| Compound | Symmetry | Theory | Cell volume per atom [Å³ per atom] | measured |
|---|---|---|---|---|
| triclinic C7H12N2O2 | P-1 | r²SCAN+rVV10 | 7.9 | volume 8.29 Å³/atom (100 K, diffraction) |
| Ba2Cu2F7 | P-1 | r2SCAN | 17.0 | - |
| SrCa2Pd | Cmcm | r2SCAN | 34.0 | - |
| monoclinic La3IrSi3 | C2/m | r2SCAN | 23.8 | - |
| Cu12Sb3AsS16 | Amm2 | r2SCAN | 19.1 | - |
| CaB2N2H10 | C2 | r²SCAN+rVV10 | 8.0 | - |
| orthorhombic NaCd2Cl5 | Cmcm | r²SCAN+rVV10 | 26.8 | - |
| tetragonal HfPd14Al | P4/mmm | r2SCAN | 15.1 | - |
| tetragonal Mg5Ga4Sn | P4/mmm | r2SCAN | 19.5 | - |
| monoclinic KLuSiS4 | P21 | r2SCAN | 24.2 | - |
| La2Rh3ZnAs4 | P-4m2 | r2SCAN | 18.9 | - |
| RbTiICl4 | C2/m | r²SCAN+rVV10 | 34.9 | - |